orthorhombic HfSn₂S₄ [#55] by r2SCAN+rVV10 -> bulk modulus 19 GPa
trigonal Sc₂Mg₆N [#164] by r²SCAN -> density 2.25 g/cm³, energy above competing phases 13 meV/atom, cohesive energy 3.06 eV/atom, states at Fermi level 0.43 per eV per atom
Cs4CdZnSn2 [P42/m], (103) surface by r2SCAN+rVV10 (remark: may be polar) -> surface energy 0.3 J/m²
monoclinic KFeS₂ [#15], temperature: 300 by Boltzmann equation in PET-OMat, on a structure that the potential relaxed and DFT didn't (remark: without scattering by spins) -> mean lattice thermal conductivity at 300 K by the Boltzmann equation in a learned potential 1.22 W/(m K), lattice thermal conductivity in its best direction at 300 K by the Boltzmann equation in a learned potential 2.64 W/(m K), lattice thermal conductivity in its worst direction at 300 K by the Boltzmann equation in a learned potential 0.49 W/(m K), ratio of the best direction's lattice thermal conductivity to the worst's at 300 K by the Boltzmann equation in a learned potential 5.41, mean lattice thermal conductivity with one isotope of each element at 300 K by the Boltzmann equation in a learned potential 1.23 W/(m K), lattice thermal conductivity along a at 300 K by the Boltzmann equation in a learned potential 0.83 W/(m K)
hexagonal Ba₃SiO [#176] by HSEsol -> calculated band gap 1.0 eV [experiment: Ba3SiO (orthorhombic inverse perovskite, Pnma): band gap 0.62 eV (ceramic, 300 K, diffuse reflectance)]
rock salt CsH [#225] by r2SCAN+rVV10 -> density 3.58 g/cm³, cohesive energy 1.85 eV/atom [experiment: density 3.42 g/cm³ (rock salt, direct determination), cohesive energy 82.7 kcal/mol (298 K)]
tetragonal YTc₃Si [#129] by r2SCAN+rVV10 -> density 7.98 g/cm³, cohesive energy 6.24 eV/atom, states at Fermi level 0.719 per eV per atom
LiCuSn2Te2Se [P63mc] by HSE -> energy of formation -0.5 eV per atom
BaLaScZrO6 [C2/m] by r²SCAN -> electronic permittivity 4.60, lowest optical vibration at Γ 47 cm⁻¹, highest vibration at Γ, with the longitudinal shift 752 cm⁻¹, mean frequency of the polar vibrations 116 cm⁻¹
YTe2Se [Cmcm] by phonons alone in r2SCAN, at 300 K -> mean free path of electrons at 300 K in r2SCAN 10.3 nm
monoclinic MnFeF₅ [#15] by r2SCAN+U -> calculated least direct gap 1.74 eV
trigonal Cd₂SeS [#156] by r²SCAN -> bulk modulus 55 GPa
AgCuIn2S4 [I-4] by r²SCAN -> volume 23 Å³ per atom
monoclinic CsAgSiTe₃ [#12] by r2SCAN+rVV10 -> shear modulus 5 GPa, Young's modulus 13 GPa
monoclinic KNiF₅ [#4] by r²SCAN -> net moment 0.0 μB per atom
W₆Fe₇ mu phase by r²SCAN -> volume 13 Å³ per atom
Rh2MoO6 [P42/mnm] by r2SCAN+U, with independent particles -> film's extinction coefficient k at 365 nm 1.42, film's refractive index n at 365 nm 2.45
triclinic Zr₃TiPt₄ [#1] by GGA-PBEsol -> shear modulus 53 GPa, Young's modulus 145 GPa
monoclinic Li₂BeGeS₄ [#7] by HSE -> calculated least direct gap 4.04 eV, calculated band gap with spin-orbit coupling 3.83 eV
cubic MgO [#225], temperature: 300 by Boltzmann equation in PET-OMat, on a structure that the potential relaxed and DFT didn't -> share of the lattice thermal conductivity that is tunnelling between modes at 300 K by the Boltzmann equation in a learned potential 0.59 %, share of the heat-carrying phonons' scattering that is by four-phonon collisions at 300 K by the Boltzmann equation in a learned potential 12.2 %, free path beyond which half of the heat is carried at 300 K by the Boltzmann equation in a learned potential 34.3 nm, lattice thermal conductivity along a at 300 K by the Boltzmann equation in a learned potential 44.90 W/(m K), lattice thermal conductivity along b at 300 K by the Boltzmann equation in a learned potential 44.90 W/(m K), lattice thermal conductivity along c at 300 K by the Boltzmann equation in a learned potential 44.90 W/(m K) [experiment: thermal conductivity 36 W/(m K) (filler material), thermal conductivity 37.7 W/(m K) (cubic, 311 K)]
FeAlBP3O12 [P-6] by r2SCAN+U -> energy of formation -2.6 eV per atom
rhombohedral NaBaTiTaO₆ [#160] by r²SCAN -> density 6.40 g/cm³, energy above competing phases 26 meV/atom, cohesive energy 6.41 eV/atom
hexagonal Ba₃Ta₆Si₄O₂₆ [#189] by r²SCAN -> shear modulus 83 GPa, Young's modulus 199 GPa
trigonal CaBi₃Ge₃As₅O₂₄ [#143] by r²SCAN -> volume 12 Å³ per atom